Simulation summary

Formula  Symmetry  Case  Theory  Remark  Result  lab value
CmHBr$_2$  P6$_3$/mmc, no. 194  -  r2SCAN+rVV10  -  formation energy from the elements -1.66 eV per atom  -
RaLiSeF  R$\bar{3}$m, no. 166  -  r2SCAN+rVV10  -  net spin moment 0.00 μB per atom  -
Ba2GdCu3O6  P4/mmm  -  DFT (r2SCAN)  -  calculated min. direct gap 0.55 eV  -
NbOBr2  P-1  -  hybrid DFT (HSE06)  -  calculated min. direct gap 1.90 eV  -
Cs2Ga2Sn3O10  C2/m  -  DFT (r2SCAN)  -  ρ$_{calc}$ 6.52 g cm⁻³; E$_{coh}$ per atom 4.55 eV per atom  -
CuGd$_2$RbSe$_4$  Cmcm, no. 63  -  DFT (r2SCAN)  -  mean atomic volume 26.9 A^3/atom  volume = 26.63 Å³/atom (diffraction)
Ti$_3$Pb$_2$Rb$_4$O$_7$  P$\bar{1}$, no. 2  -  DFT (r2SCAN)  -  ρ$_{calc}$ 4.57 g cm⁻³; E$_{compound}$ − E$_{competing}$ phases 35 meV per atom; E$_{coh}$ per atom 4.99 eV per atom  -
AlMn$_6$V$_3$Si$_2$  Immm, no. 71  -  DFT (r2SCAN)  -  shear modulus G 75 GPa; tensile modulus 184 GPa  -
Ta$_4$HfAs$_4$  I4/m, no. 87  -  DFT (r2SCAN)  -  mean atomic volume 19.0 A^3/atom  -
In$_2$CuBr$_3$  Cmcm, no. 63  -  r2SCAN+rVV10  -  ρ$_{calc}$ 5.09 g cm⁻³; E$_{compound}$ − E$_{competing}$ phases 136 meV per atom; E$_{coh}$ per atom 2.89 eV per atom  -
SnZnGd  P3m1, no. 156  -  DFT (r2SCAN)  -  net spin moment 2.46 μB per atom  -
technetium triiodide  Pmmn, no. 59  -  DFT (r2SCAN)  -  ρ$_{calc}$ 5.37 g cm⁻³; E$_{compound}$ − E$_{competing}$ phases 35 meV per atom; E$_{coh}$ per atom 2.69 eV per atom  -
CdLi$_2$SiO$_4$  Pmn2$_1$, no. 31  -  DFT-PBE  -  formation energy from the elements -2.19 eV per atom  -
FeBiSr$_2$O$_6$  Fm$\bar{3}$m, no. 225  -  r2SCANh  -  mean atomic volume 13.2 A^3/atom  -
Rb2S  Pbcm  -  DFT (r2SCAN)  -  mean atomic volume 38.1 A^3/atom  Rb2S (Fm-3m): volume = 37.31 Å³/atom (diffraction)
FeF4  I4/mmm  -  DFT (r2SCAN)  -  maximum atomic magnetic moment μ$_{max}$ 2.98 Bohr magnetons; magnetization 0.00 T; energy change from FM to the most stable non-FM ordering -57.6 meV per magnetic atom  -
ScAl3C2O2  P3m1  -  r2SCAN+rVV10  -  ρ$_{calc}$ 3.29 g cm⁻³; E$_{compound}$ − E$_{competing}$ phases 118 meV per atom; E$_{coh}$ per atom 6.22 eV per atom  -
CaLiF$_3$  R3c, no. 161  -  r2SCAN+rVV10  -  calculated band gap 8.28 eV  -
HfSrCl$_6$  Fddd, no. 70  -  DFT-PBE  -  ρ$_{calc}$ 2.86 g cm⁻³; E$_{compound}$ − E$_{competing}$ phases 10 meV per atom; E$_{coh}$ per atom 4.19 eV per atom  -
Os$_2$ReTa$_3$Si$_3$  Ima2, no. 46  -  DFT-PBE  -  net spin moment 0.00 μB per atom  -
Al$_2$NiY$_6$  Fm$\bar{3}$m, no. 225  -  DFT (r2SCAN)  the magnetic order is undecided  net spin moment 0.21 μB per atom  -
ScMn$_2$TlSe$_4$  P$\bar{3}$m1, no. 164  element: Mn  r2SCAN+U+V  -  mean Hubbard parameter U from r2SCAN linear-response calculations 5.37 eV; average metal–ligand intersite Hubbard V from linear response (r2SCAN) 0.44 eV  -
Hf4RuPt6Ga6  Im-3m  -  DFT (r2SCAN)  -  mean atomic volume 16.2 A^3/atom  -
CrRb$_3$Cl$_5$  C2/c, no. 15  -  r2SCAN+U  the magnetic order is undecided  net spin moment 0.44 μB per atom  -